Computed values

| crystal | symmetry | system | functional | atomic volume [Å3/atom] | experiment |
|---|---|---|---|---|---|
| V3Ni2 | I4/mmm | +2% uniaxial strain along [001] | BLYP | 12.8 | - |
| MoAl5 | No. 38 | - | WC | 15.5 | MoAl5 (R-3c): volume 15.47 Å³/atom (diffraction) |
| AlInB2PAs3 | No. 8 | - | DFT-HSE06 | 18.4 | - |
| InGa5BN7 | No. 160 | - | DFT-PBEsol | 11.2 | - |